First-principles data

HfNbCN(11-20) (P3m1) (4.7 Å slab) was studied in HSE06, where its electron work function equals 3.8 eV.
The (010) facet of TaPt5 intermetallic (Cmmm) (11.8 Å slab) was studied in HSE12, where its electron work function equals 4.8 eV.
The (101) facet of La2Rh2Pd intermetallic (P4/mbm) (6.9 Å slab) was studied in optB88-vdW, where its electron work function equals 3.1 eV.
Within r²SCAN, the (100) facet of ZrTiCu intermetallic (I4mm) (9.2 Å slab) is found to have an electron work function of 3.6 eV.
Within GGA-PBEsol, the (100) surface of V7Si (I4/mmm) (10.5 Å film) is found to have an electron work function of 4.7 eV.
The (11-20) surface of RuCo2Ni (P-6m2) (7.7 Å film) was studied in GGA-PBEsol, where its electron work function equals 4.6 eV.
The (010) facet of In2Te (indium telluride) (Cmcm) (19.4 Å slab) was studied in r2SCAN+SOC (remark: doubtful), where its electron work function equals 4.5 eV.
Within HSE06, Nb3TiC2Ge2(11-20) (P3m1) (4.7 Å slab) is found to have an electron work function of 3.8 eV.
The (10-10) facet of Ti2TaZn6 intermetallic (P6/mmm) (18.9 Å slab) was studied in optPBE-vdW, where its electron work function equals 4.8 eV.
Within r²SCAN, the (100) facet of NbW4 intermetallic (C2/m) (6.5 Å slab) is found to have an electron work function of 4.3 eV.
In experiments on SrIrO3 (orthorhombic perovskite, Pnma), the work function is 5.3 eV (film, XPS secondary electron cut-off). perovskite SrIrO3(100) (Pnma) (11.2 Å slab) was studied in MS-B86bl (remark: doubtful: the cells may differ in a second way, such as a distortion that only some of them made, so their differences needn't come from the stated change), where its electron work function equals 4.8 eV.
The (100) facet of ReGa3 intermetallic (P42/mnm) (12.9 Å slab) was studied in GGA-PBEsol, where its electron work function equals 4.4 eV.
The (100) surface of ZrPt7Si2 (I4/mmm) (4.0 Å film) was studied in GGA-PBEsol, where its electron work function equals 5.0 eV.
Within MS1, the (110) surface of CrPt5 (P4/mmm) (3.8 Å film) (remark: doubtful) is found to have an electron work function of 5.6 eV.
The (010) surface of Sc3SiSe2 (Immm) (10.8 Å film) was studied in r²SCAN, where its electron work function equals 3.5 eV.
Within HSE06, the (100) surface of IrPtNi2Al4 (I4mm) (6.1 Å film) is found to have an electron work function of 5.0 eV.
Within HSE12s, the (100) facet of TaNb2Mo5 intermetallic (I4/mmm) (9.0 Å slab) is found to have an electron work function of 4.5 eV.
Within GGA-PBEsol, the (100) facet of CsK2OsO4 (cesium potassium osmium oxide) (I-4m2) (16.0 Å slab) is found to have an electron work function of 3.1 eV.
Within HSE12, a (110) film of Zr2MnRh intermetallic (~11 Å thick, outermost Mn replaced by Fe) is found to have an electron work function of 4.1 eV.
The (010) facet of Ti3Pt2NiGe3 (titanium platinum nickel germanide) (Imm2) (12.3 Å slab) was studied in GGA-PBEsol, where its electron work function equals 4.4 eV.
The (110) facet of Nb2RhCo intermetallic (P4/mmm) (5.9 Å slab) was studied in HSE06, where its electron work function equals 4.2 eV.
The (110) facet of Ti4RuPd intermetallic (P4/mmm) (8.6 Å slab) was studied in GGA-PBEsol, where its electron work function equals 4.2 eV.
The (100) facet of ScZr2Zn5 intermetallic (I4/mmm) (8.9 Å slab) was studied in HSE06, where its electron work function equals 3.9 eV.
The (10-10) surface of Ru2RhAl3 (P-3m1) (18.2 Å film) was studied in HSE06, where its electron work function equals 4.4 eV.
Within MS-PBEl, a (11-20) film of SrPdSb (about 9 Å thick (on the ordered crystal's own axes), with As for the outermost Sb) is found to have an electron work function of 3.4 eV.
The (010) facet of Ti2ZnGe3 (titanium zinc germanide) (Amm2) (7.3 Å slab) was studied in GGA-PBEsol (remark: doubtful: the cells may differ in a second way, such as a distortion that only some of them made, so their differences needn't come from the stated change), where its electron work function equals 4.2 eV.
Within HSE06, a (001) film of Hf2O (hafnium oxide) (~8 Å thick, outermost Hf replaced by Ti) is found to have an electron work function of 3.3 eV.
Within HISS, a (0001) film of MgAg3 (about 7 Å thick, with Cu for the outermost Ag) is found to have an electron work function of 3.9 eV.
Within GGA-PBEsol, the (110) facet of Mg3La4Sc intermetallic (P4/mmm) (13.7 Å slab) (remark: doubtful: the cells may differ in a second way, such as a distortion that only some of them made, so their differences needn't come from the stated change) is found to have an electron work function of 3.2 eV.
Within r2SCAN+SOC, the (100) surface of PdZn3 (I4/mmm) (7.4 Å film) is found to have an electron work function of 4.4 eV.
Within N12, a (101) film of Zr5Ga3 intermetallic (~7 Å thick, outermost Ga replaced by In) is found to have an electron work function of 3.5 eV.
Within LDA, nickel(II) selenide(001) (P42/mnm) (10.7 Å slab) is found to have an electron work function of 5.2 eV.